monoclinic YScIn2N4 (C2/m) | N12-SX | calculated direct band gap: 3.111 eV
Sr4GeTeI2 (P2/m) | HSE06 | calculated direct band gap: 0.689 eV
monoclinic Cu2GeS3, +0.75% (001) biaxial strain | HISS | calculated direct band gap: 2.006 eV | E_strained − E_unstrained: 1.028 meV per atom | mean in-plane normal stress in the tension-positive convention: 1.204 GPa [experiment: unstrained Cu2GeS3 (Cc): band gap = 1.65 eV (powder, 295 K, quantum-efficiency edge)]
orthorhombic BaScLiSSe2 (Cmcm) | GW (G0W0@r2SCAN) | calculated direct band gap: 2.865 eV